Calculated properties

With ensemble Monte Carlo (on r²SCAN's valleys corrected by HSE06), we obtain for strontium indium oxide (SrIn2O4) (space group #227) (bands: hse06, direction: fastest, kelvin: 300, field: 300, length: 50) (remark: still rising where the simulation ends) a peak drift velocity v_p of electrons of 2.28 10⁷ cm/s.
With DFT-r2SCAN, we obtain for technetium osmium aluminum germanide (TcOs2Al3Ge2) (space group #123) a mean atomic volume of 13.9 Å3/atom.
Calculations on the (010) surface of magnesium gold oxide (MgAu2O4) (space group #15) with DFT-r2SCAN yield a VBM depth below vacuum of 7.34 eV.
With r²SCAN+U, we obtain for Hf4TiO5 (space group P31m) a mean atomic volume of 12.1 Å3/atom.
Calculations on chromium boride (CrB2) (space group #194) with DFT-r2SCAN yield a bulk elastic modulus of 287 GPa. Experimentally, CrB2 (P6/mmm) has a bulk modulus of 230 GPa (powder, high-pressure X-ray diffraction).
With an independent-particle absorption spectrum (r²SCAN, shifted to HSE06's gap), we obtain for Rb3NaCuSiAs3 (space group P-6) a theoretical energy of the absorption threshold above the fundamental gap of 0.37 eV, a Δn(589 nm) of 1.358 and an optical constant n at 589 nm of 3.25.
With Boltzmann equation in PET-MAD, on a structure that the potential relaxed and DFT didn't, we obtain for thallium iodide (TlI3) (space group #62) (temperature: 300) an avg. phonon linewidth/frequency (300 K, BTE, ML potential) of 21.79 %.
With r²SCAN+rVV10, we obtain for the (102) surface of barium gold phosphide (Ba2AuP) (space group #141) (remark: perhaps lowered by a distortion) a surface energy σ of 0.55 J/m^2.
With r²SCAN+rVV10, we obtain for the (110) surface of hafnium silicide (Hf2Si3) (space group #59) a surface energy σ of 1.95 J/m^2.
With G₀W₀@r²SCAN, we obtain for K2PtH4 (space group P4/mmm) a minimum direct gap from r²SCAN-based G₀W₀ of 3.29 eV and a G₀W₀/r²SCAN gap difference E_g(direct) − E_g(fundamental) of 0.00 eV.
Calculations on copper beryllium gallium selenide (CuBeGaSe3) (space group #8) with DFT-HSE06 yield a theoretical minimum direct band gap of 1.79 eV, a density of 5.16 g cm⁻³ and an E_compound − E_competing phases of 28 meV atom⁻¹.
Calculations on OF (space group #5) with r²SCAN+rVV10 yield a bulk elastic modulus of 10 GPa.
Calculations on CaGe4Se5 (space group #1) with r²SCAN+rVV10 yield a mean atomic volume of 23.9 Å3/atom.
With r²SCAN+U, we obtain for platinum titanium oxide (PtTiO4) (space group #65) a formation energy of -2.00 eV atom⁻¹.
Calculations on K5(O2)Br3 (space group C2/m) with r²SCAN+rVV10 yield a density of 2.58 g cm⁻³, an E_compound − E_competing phases of 36 meV atom⁻¹ and an E_coh of 3.12 eV atom⁻¹.
With DFT-r2SCAN, we obtain for barium aluminum tantalum oxide (Ba4AlTaO8) (space group #14) a magnetic moment per atom of 0.00 μ_B/atom.
Calculations on intermetallic Sr5AuBi3 (space group #193) with r²SCAN+rVV10 yield a density of 6.74 g cm⁻³, an E_compound − E_competing phases of -39 meV atom⁻¹, an E_coh of 3.43 eV atom⁻¹ and an electronic DOS g(E_F) of 0.04 per eV per atom.
With DFT-PBEsol, we obtain for radium bismuth oxide (Ra3Bi4O12) (space group #123) a mean atomic volume of 16.9 Å3/atom.
With DD-r²SCANH with spin-orbit coupling, we obtain for InGe2P (space group #8) a smallest vertical gap relative to the band gap E_g, both from DD-r2SCANH of 0.03 eV.
Calculations on MgCoB4 (space group Pbam) with DFT-r2SCAN yield a mean atomic volume of 8.4 Å3/atom.
With r²SCAN+U, we obtain for thallium vanadium oxide (Tl3VO5) (space group #129) a shear modulus G of 19 GPa and an E of 52 GPa.
With HSE06, of the electrons alone, at long wavelengths, we obtain for HfPo2O6 (space group #71) a birefringence of 0.037 and an index of refraction (n) of 2.521.
With r²SCAN+rVV10, we obtain for iridium aluminum germanide (Ir2AlGe2) (space group #156) a shear modulus G of 69 GPa and an E of 185 GPa.
Calculations on titanium tungsten nitride (Ti3WN4) (space group #221) with DFT-r2SCAN yield a theoretical band-gap energy of 0.00 eV.